* Na7Lu3Ti2O12 (C2/m, monoclinic): HSE06 theoretical electronic band gap 4.48 eV
* MgRhAl (P4/nmm): r²SCAN+rVV10 ΔHf -0.67 eV/atom
* CsNa2TaO4 (P3_121, trigonal): HSE06 theoretical direct band gap 5.27 eV, theoretical band gap including spin-orbit coupling 5.24 eV
* YPd2B2C (I4/mmm, tetragonal): PBE volume per atom 12.8 A^3/atom
* LiGaGe (P6_3mc, hexagonal): r²SCAN+rVV10 net magnetic moment μ 0.00 μB per atom
* SnS (P6_3mc, hexagonal): HSE06 theoretical direct band gap 0.81 eV; vs experiment: SnS (orthorhombic puckered-layer (Pmcn), Pnma): smallest direct gap = 1.28 eV (300 K, polarized reflection/transmission)
* LiHg2Cd (Cmcm, orthorhombic): r2SCAN ΔHf -0.22 eV/atom
* NaBaP (P-62m, hexagonal): r²SCAN+rVV10 (remark: without LO-TO splitting) highest optical phonon frequency at Γ 215 cm-1
* CaAuHg (P-62m, hexagonal): PET-OMAD, Reuss's bound at 300 K, on a structure that the potential relaxed and DFT didn't Reuss bulk modulus at room temperature from a machine-learning interatomic potential 42.7 GPa
* ZrCl2 (P-6m2, hexagonal): HSE06+D3 theoretical electronic band gap 1.31 eV
* Pd2Te4Se3 (R3, rhombohedral): r²SCAN+rVV10, from the optical spectrum intraband plasma frequency 4.31 eV
* K3TaSe2S2 (Fmm2): an optimally tuned hybrid (PBE-based, with a spin-orbit correction) min. direct gap minus Eg (optimally tuned hybrid DFT) 0.00 eV
* ZrBi (Cmcm, orthorhombic): r²SCAN+rVV10 α_sol (flat surface) 48 %, −ε1/ε2 at 633 nm 0.00, reflectance at 633 nm 50 %, visible light transmission (VLT) at 10 nm film thickness 23 %, polarised reflectance contrast ΔR at 633 nm 9 points
* ScRh3H2 (R3m, rhombohedral): linear response in PBEsol λe-ph 0.33
* Pt2O3F2 (C2/m): r2SCAN volume per atom 11.8 A^3/atom
* CaGeN2 (Pna2_1, orthorhombic): r2SCAN ΔHf -0.79 eV/atom
* Li4Au2InSn (P-4m2, tetragonal): r2SCAN volume per atom 17.0 A^3/atom
* Rb2P3 (Fmmm, orthorhombic): r2SCAN average electron effective mass 0.65 m0
* Cs2AgI (Fm-3m, cubic): G₀W₀@r²SCAN (with r²SCAN's spin-orbit coupling added) theoretical Eg^dir (G0W0+SOC) 3.73 eV, theoretical energy difference between the lowest direct and fundamental quasiparticle gaps (G₀W₀ including spin–orbit coupling) 0.21 eV
* Na2AuSb (Cmcm): r²SCAN+rVV10 with independent particles and HSE06's gap, at long wavelengths long-wavelength birefringence in the independent-particle approximation 1.684, static refractive index in the independent-particle approximation 3.77
* MgIn2 (Cmmm): isotropic Eliashberg theory in r²SCAN isotropic Eliashberg Tc 1.5 K
* CaGaSnH (P3m1, trigonal): r²SCAN with spin-orbit coupling VB-edge spin splitting Δv from r2SCAN 0.000 meV, αR (VBM, r2SCAN) 0.01 eV Å, r²SCAN spin-splitting energy ΔE at the CBM 15 meV, valence-band-edge valley splitting calculated with r²SCAN 0.000 meV
* NaCaBO3 (P213): r2SCAN (remark: without LO-TO splitting) highest optical phonon frequency at Γ 1262 cm-1
* CsGaF3 (P-3m1, trigonal): r2SCAN volume per atom 23.6 A^3/atom